In experiments on unstrained YB2 (P6/mmm), the resistivity is 39 μΩ cm (298 K). Within DFT-r2SCAN, AlB2-type YB2 (+0.75% biaxial strain in the (10-10) plane) is found to have an intrinsic resistivity at 300 K of 15.2 μΩ-cm.
As measured, ZrC (Fm-3m) has a resistivity of 42 μΩ cm (cubic (A1)). rocksalt ZrC (Fm-3m, No. 225) was studied in DFT-PBEsol, where its intrinsic resistivity at 300 K equals 16.1 μΩ-cm.
titanium zirconium nitride (TiZrN2) (P-6m2, No. 187) was studied in DFT-r2SCAN, where its intrinsic resistivity at 300 K equals 20.5 μΩ-cm.
When RuO2 (P42/mnm) is measured, the resistivity is 35.2 μΩ cm (295 K). Within DFT-r2SCAN, rutile RuO2 is found to have an intrinsic resistivity at 300 K of 32.6 μΩ-cm.